We ran GGA-PBEsol on Al3P2As [P-4m2] and found that its mean long-wavelength refractive index is 2.947.
When zincblende aluminum phosphide [F-43m] (+3% biaxial strain in the (111) plane) is calculated with r²SCAN, the mean long-wavelength refractive index is 2.725 and the refractive index difference n_e − n_o is -0.051. In the lab, unstrained AlP (zincblende, F-43m) shows a refractive index of 3 (at 500 nm).
When CsLuO2 [P63/mmc] is calculated with GGA-PBEsol, the mean long-wavelength refractive index is 2.087 and the refractive index difference n_e − n_o is -0.046.
When ScInAl2N4 [P-4m2] is calculated with GGA-PBEsol, the mean long-wavelength refractive index is 2.445 and the refractive index difference n_e − n_o is 0.034.
When ScGa3Al2N6 [P-4m2] is calculated with GGA-PBEsol, the mean long-wavelength refractive index is 2.391 and the refractive index difference n_e − n_o is 0.004.
We ran GGA-PBEsol on SrCa2P2 [P-3m1] and found that its mean long-wavelength refractive index is 2.633.
When SnGeSi2O8 [P2/m] is calculated with GGA-PBEsol, the mean long-wavelength refractive index is 2.001.
When Mg3CdSe4 [R-3m] is calculated with r²SCAN, the mean long-wavelength refractive index is 2.555.
We ran GGA-PBEsol on InAl4P5 [I-4] and found that its mean long-wavelength refractive index is 2.965.
When SnSi3O8 [Pmmm] is calculated with GGA-PBEsol, the mean long-wavelength refractive index is 1.938.
When BaSiS3 [C2/m] is calculated with GGA-PBEsol, the mean long-wavelength refractive index is 2.305.
We ran GGA-PBEsol on Al2SiS [I-42d] and found that its mean long-wavelength refractive index is 3.211.
We ran GGA-PBEsol on SiO2 (silica) [P6_322] and found that its mean long-wavelength refractive index is 1.476 and its refractive index difference n_e − n_o is 0.005. Experimentally, SiO2 (quartz (amethyst), P3121) has a size of the birefringence of 0.009 (single crystal). Experimentally, SiO2 (quartz, P3121) has a refractive index of 1.544 (at 589 nm, birefringent).
When SrMg2PAs [P3m1] is calculated with GGA-PBEsol, the mean long-wavelength refractive index is 2.906.
When Sr2SiO4 [I4/mmm] is calculated with GGA-PBEsol, the mean long-wavelength refractive index is 1.962 and the refractive index difference n_e − n_o is -0.011. As measured, Sr2SiO4 (P21/c) has a refractive index of 1.732 (at 589 nm, middle principal value, immersion).
We ran GGA-PBEsol on ScIn2AlN4 [P2/m] and found that its mean long-wavelength refractive index is 2.942.
We ran GGA-PBEsol on ZnIn2SiO6 [R-3] and found that its mean long-wavelength refractive index is 2.179.
We ran GGA-PBEsol on Ca2SSe [P4/mmm] and found that its mean long-wavelength refractive index is 2.350 and its refractive index difference n_e − n_o is -0.005.
When InB4P4Sb [I-4] is calculated with GGA-PBEsol, the mean long-wavelength refractive index is 3.485.
When Cs2KAlH6 [Fm-3m] is calculated with GGA-PBEsol, the mean long-wavelength refractive index is 1.911 and the refractive index difference n_e − n_o is 0.000.
We ran GGA-PBEsol on NaTlS [P3m1] and found that its mean long-wavelength refractive index is 2.590.
When Mg2CuAlSe4 [I-42m] is calculated with GGA-PBEsol, the mean long-wavelength refractive index is 2.513.
We ran GGA-PBEsol on CaAl2Ge2O8 [P-3] and found that its mean long-wavelength refractive index is 1.702 and its refractive index difference n_e − n_o is 0.000. In experiments on CaAl2Ge2O8 (phase not stated), the refractive index is 1.647 (at 589 nm, greatest principal value).
We ran GGA-PBEsol on Sc2O2S (scandium oxysulfide) [P-3m1] and found that its mean long-wavelength refractive index is 2.546 and its refractive index difference n_e − n_o is -0.030.
We ran GGA-PBEsol on MgZrN2 [R-3m] (at 15 GPa) and found that its mean long-wavelength refractive index is 3.009.
When KAlSe2 [R-3m] is calculated with GGA-PBEsol, the mean long-wavelength refractive index is 2.469 and the refractive index difference n_e − n_o is -0.322.
When AlB4N5 [I-4] is calculated with GGA-PBEsol, the mean long-wavelength refractive index is 2.176 and the refractive index difference n_e − n_o is 0.003.
We ran GGA-PBEsol on Sr2AgO2I [R-3m] and found that its mean long-wavelength refractive index is 2.069 and its refractive index difference n_e − n_o is -0.017.
We ran r²SCAN on KSnAlF6 [P1] and found that its mean long-wavelength refractive index is 1.560.
We ran GGA-PBEsol on Hf2SnGeO8 [Cmmm] and found that its mean long-wavelength refractive index is 2.147.
When LiNbSeO6 [R3] is calculated with GGA-PBEsol, the mean long-wavelength refractive index is 2.470 and the refractive index difference n_e − n_o is 0.054.
We ran GGA-PBEsol on ScGa2AlN4 [P2/m] and found that its mean long-wavelength refractive index is 2.812.